First-principles data

Compound, Space group, System, Theory, Remark, Result, experiment
K2PtH6, Fm-3m, "neutral H vacancy, 36-atom cell", DFT (PBE), -, mean radial displacement of the defect's first coordination shell (positive outward) 0.021 Å; max. displacement of host atoms 0.032 Å, -
MgZnO2, C2/m, "(010) surface, 7.5 Å film", DFT (PBEsol), -, E_vac − E_CBM 4.00 eV, -
Pt3SSe7Ti, Pm, "Cl substituting for Se (site 2 of 7), 1/14 substitution", DFT (PBE), doubtful, density of states N(E) averaged over approximately EF ± 0.4 eV 0.256 states/eV per atom, -
Cd3HgS3Se, P3m1, "neutral interstitial Se, relative to the pure elements, supercell of 32 atoms", DFT (PBE), doubtful: it includes the strain energy of another functional's geometry, defect formation energy 1.65 eV, -
Hf3S5Se3Zr, Pm, "neutral S vacancy defect (site 4 of 5), supercell size: 24 atoms", PW91, "doubtful: the moment doesn't fit the electron count, so bands are partly filled on this k-mesh", calculated E_LUMO − E_HOMO 0.000 eV, -
Bi2Ni3Sn2, C2/m, "(001)-oriented surface, thickness t = 5.2 Å", DFT (r2SCAN), -, density of states N(E) averaged over approximately EF ± 0.2 eV 0.552 states/eV per atom, -
S3SeSn2, P3m1, "P substituting for S (site 1 of 3), 1/12 substitution", B3LYP, -, net spin magnetic moment per cell 1 μ_B; maximum site-projected spin moment 0.229 μ_B, -
FeAs2, Pnnm, "Sn substituting for As, 1 in 16", DFT (PBEsol), doubtful, net spin magnetic moment per cell 0.142 μ_B; maximum site-projected spin moment 0.055 μ_B, -
4H-Au, -, "(0001)-oriented surface, thickness t = 7.2 Å", DFT (PBE), -, workfunction 5.30 eV, Au (Fm-3m): work function 5.1 eV (approximate)
GeSi3O8, Cmmm, "Nb substituting for Ge, 1 in 4", DFT (r2SCAN), -, calculated maximum gap around the Fermi energy 2.205 eV; calculated E_LUMO − E_HOMO 1.347 eV, -
BrINa2O6, P21, -, MACE-MPA-0 (machine-learned potential), -, transverse wave speed cT in a polycrystalline solid 1.996 km s⁻¹; θD^el 259.2 K, -
Al2GaSb3, P3m1, "neutral Sb vacancy defect (next to 1 Al and 3 Ga), supercell size: 24 atoms", DFT (r2SCAN), -, calculated E_LUMO − E_HOMO 0.000 eV, -
monoclinic HfO2, -, "(010)-oriented surface, thickness t = 7.7 Å", HSE06@PBE, -, calculated smallest direct gap 3.365 eV, "bulk HfO2 (monoclinic, P21/c): smallest direct gap 5.61 eV (powder, 300 K, diffuse reflectance)"
MoS3TeW, P3m1, "As substituting for Te (next to 3 Mo), 16.7% As-doped", DFT (PBE), doubtful, net spin magnetic moment per cell 0.000 μ_B; maximum site-projected spin moment 0.000 μ_B, -
alpha-quartz GeO2, P3221, -, rigid-ion Morse (force field), -, volume 16.6 Å3/atom, volume 13.53 Å³/atom (diffraction)
NZr, I4/mmm, "Mo substituting for Zr, -0.75% biaxial strain in the (001) plane, 1/16 doping", DFT (PBE), -, density of states N(E) averaged over approximately EF ± 0.4 eV 0.331 states/eV per atom, -
Pb3Sr, Pm-3m, -, DFT (PBE), -, length of lattice vector a 5.055 Å; mass density 9.115 g/cm3; ⟨dNN⟩ 3.575 Å; average distance between Pb and its 12 nearest neighbours 3.575 Å, -
BN, -, "S substituting for N in a sheet, 1/16 substitution", DFT (r2SCAN), doubtful, E_vac − E_CBM 2.07 eV, -
Au3Cu, Pm-3m, "(111) surface, 9.2 Å film", PET-OMat-S (machine-learned potential), -, E_surf 0.79 J/m^2, -
Cu2NiSn, Pmmn, "(100) surface, 8.6 Å film", PW91, -, workfunction 4.55 eV, -
pyrite-type O2Ru, -, "(110)-oriented surface, thickness t = 3.4 Å", DFT (PBEsol), -, workfunction 5.20 eV, "O2Ru (tetragonal, P42/mnm): work function 5.2 eV"
In3GaTe4, I-42m, "(100) surface, 12.4 Å film", DFT (r2SCAN), -, E_surf 0.17 J/m^2, -
AlAsGaSb, P3m1, "(11-20)-oriented surface, thickness t = 8.4 Å", DFT (PBEsol), -, E_vac − E_CBM 3.94 eV, -
AuIn5Ni2Pd2, Pm, "Mg substituting for In (next to 1 Au, 5 In, 3 Ni and 2 Pd), 10% Mg-doped", DFT (PBEsol), -, "length of lattice vector a 5.387 Å; lattice parameter b 4.359 Å; c-axis lattice parameter 7.708 Å; doped-site bond distance d_avg, averaged over the 11 nearest neighbours 2.889 Å; volume change per atom -0.601 %", -